DFT results

Formula & Space group & Case & Theory & Remark & Maximum zone-center phonon frequency (no LO-TO splitting) [cm-1] & measured \\
\hline
PdP₂O₆ & Pmna & -1.5% [100] uniaxial strain & DFT-r2SCAN & without LO-TO splitting & 1207 & - \\
Pb₂SrHf₂O₇ & I4/mmm & - & DFT-r2SCAN & without LO-TO splitting & 744 & - \\
InCuSe₂ & R-3m & at the lattice parameters of YCuSe₂ & DFT-HSE06 & without LO-TO splitting & 266 & unstrained InCuSe2 (I-42d): highest zone-centre phonon 212 cm⁻¹ (unpolarised far-infrared reflectivity) \\
BaSr₃S₄ & P4/mmm & - & DFT-r2SCAN & without LO-TO splitting & 256 & - \\
HfZrS₃Se & Pm & +1% [001] uniaxial strain & HSE06+D3 & without LO-TO splitting & 324 & - \\
BaAu₂SiTe₃Se & Cm & - & DFT-PBEsol & without LO-TO splitting & 376 & - \\
MgB₂SiN₄ & I-42m & - & DFT-r2SCAN & without LO-TO splitting & 962 & - \\
Cd₄Mg₃Se₂Te₅ & R3m & - & DFT-r2SCAN & without LO-TO splitting & 302 & - \\
ScPtCuIn & F-43m & - & HSE12 & without LO-TO splitting & 231 & - \\
Zr₃TiO₈ & P-43m & +1.6% (001) biaxial strain, out-of-plane dimension fixed & DFT-PBEsol & without LO-TO splitting & 707 & - \\
Nb₃Pd₂ & I4/mmm & +3% (001) biaxial strain, out-of-plane dimension fixed & DFT-r2SCAN & without LO-TO splitting & 216 & - \\
Ba₂GaAl & R3m & +4.5% (0001) biaxial strain, out-of-plane dimension fixed & DFT-PBEsol & without LO-TO splitting & 257 & - \\
WMoO6 & R3m & +2% uniaxial strain along [0001], other dimensions held & DFT-r2SCAN & without LO-TO splitting & 1044 & - \\
epsilon-TaN & P-62m & biaxial ε_∥ = -0.8%, (0001) plane & DFT-PBEsol & without LO-TO splitting & 723 & - \\
MoAs₂ & C2/m & +1.5% [001] uniaxial strain & DFT-r2SCAN & without LO-TO splitting & 303 & - \\
CdSe & P3₁21 & - & HISS & doubtful; without LO-TO splitting & 201 & - \\